{"formula": "ScNiB₂", "sg": "Pnma", "xc": "r2SCAN meta-GGA", "calculated electronic band gap [eV]": 0.00}
{"formula": "C10H7ClN4", "sg": "P-1", "xc": "HSE06 hybrid DFT", "calculated electronic band gap [eV]": 3.53}
{"formula": "Ni4GeSi3", "sg": "Pm", "xc": "HSE06 hybrid DFT", "calculated electronic band gap [eV]": 0.00}
{"formula": "SrAg2ScF8", "sg": "P-1", "xc": "HSE06 hybrid DFT", "calculated electronic band gap [eV]": 0.64}
{"formula": "Mg2Ni2Sn", "sg": "Immm", "xc": "HSE06 hybrid DFT", "calculated electronic band gap [eV]": 0.00}
{"formula": "BaRh₂Bi₂", "sg": "I4/mmm", "xc": "r2SCAN+rVV10", "calculated electronic band gap [eV]": 0.00}
{"formula": "PaRh₃H", "sg": "Pm3̄m", "xc": "r2SCAN meta-GGA", "calculated electronic band gap [eV]": 0.00}
{"formula": "CsK₂In₃Cl₆", "sg": "C2/m", "xc": "HSE06 hybrid DFT", "calculated electronic band gap [eV]": 3.31}
{"formula": "antiperovskite manganese copper nitride", "xc": "r2SCAN meta-GGA", "calculated electronic band gap [eV]": 0.00}
{"formula": "LaTaNbGe₂", "sg": "I4̄m2", "xc": "r2SCAN meta-GGA", "calculated electronic band gap [eV]": 0.00}
{"formula": "TlCuIF2", "sg": "P21/m", "xc": "HSE06 hybrid DFT", "calculated electronic band gap [eV]": 1.64}
{"formula": "LiV2O2F3", "sg": "Cc", "xc": "r2SCAN+U", "calculated electronic band gap [eV]": 1.05}
{"formula": "C₁₄H₁₀ClNO₆", "sg": "P1̄", "xc": "HSE06 hybrid DFT", "calculated electronic band gap [eV]": 4.16}
{"formula": "Li₂BaSiS₄", "sg": "I4̄2m", "xc": "HSE06 hybrid DFT", "calculated electronic band gap [eV]": 3.71}
{"formula": "MgScNpO₆", "sg": "P3̄1c", "xc": "HSE06 hybrid DFT", "calculated electronic band gap [eV]": 2.85}
{"formula": "NaAg₂HCl₄", "sg": "Fmm2", "xc": "HSE06 hybrid DFT", "calculated electronic band gap [eV]": 2.67}
{"formula": "K2PbTh2Te6", "sg": "C2/m", "xc": "HSE06 hybrid DFT", "calculated electronic band gap [eV]": 2.41}
{"formula": "InBr₂ (indium dibromide)", "sg": "Pnna", "xc": "HSE06 hybrid DFT", "calculated electronic band gap [eV]": 2.80}
{"formula": "Ce₂Te₇O₁₇Cl₂", "sg": "P2/c", "xc": "HSE06 hybrid DFT", "calculated electronic band gap [eV]": 2.76}
{"formula": "Bi₂Se₃ (bismuth selenide)", "sg": "P2₁/m", "observed": "Bi2Se3 (trigonal layered, R-3m): band gap = 0.2 eV (optical measurement)", "xc": "r2SCAN+rVV10", "calculated electronic band gap [eV]": 1.12}
{"formula": "Sr₂AgGa₃Al₄", "sg": "P4̄m2", "xc": "r2SCAN meta-GGA", "calculated electronic band gap [eV]": 0.00}
{"formula": "PdAu₃Al", "sg": "C2/m", "xc": "HSE06 hybrid DFT", "calculated electronic band gap [eV]": 0.00}
{"formula": "InWO₄Cl", "sg": "C2/m", "xc": "HSE06 hybrid DFT", "calculated electronic band gap [eV]": 5.60}
{"formula": "Li₂BaHfCl₈", "sg": "C2/m", "xc": "r2SCAN+rVV10", "calculated electronic band gap [eV]": 3.88}
{"formula": "Ba₄Ir₃O₁₀", "sg": "P2₁/c", "xc": "HSE06 hybrid DFT", "calculated electronic band gap [eV]": 0.68}
{"formula": "LiZnFeF₆", "sg": "P321", "xc": "HSE06 hybrid DFT", "calculated electronic band gap [eV]": 5.13}
{"formula": "K3Pb2Cl8", "sg": "P-1", "xc": "HSE06 hybrid DFT", "calculated electronic band gap [eV]": 0.85}
{"formula": "InAl3Te4", "sg": "P63mc", "xc": "r2SCAN+rVV10", "calculated electronic band gap [eV]": 1.06}
{"formula": "Zr₂TiSe₆", "sg": "C2/m", "xc": "GW (G0W0@HSE06)", "calculated electronic band gap [eV]": 0.92}
{"formula": "C₁₀H₈O₅", "sg": "P1̄", "xc": "HSE06 hybrid DFT", "calculated electronic band gap [eV]": 4.00}
{"formula": "C₂₄H₁₄", "sg": "P2₁/c", "xc": "HSE06 hybrid DFT", "calculated electronic band gap [eV]": 1.29}
{"formula": "TcH2Br6", "sg": "C2/c", "xc": "HSE06 hybrid DFT", "calculated electronic band gap [eV]": 2.41}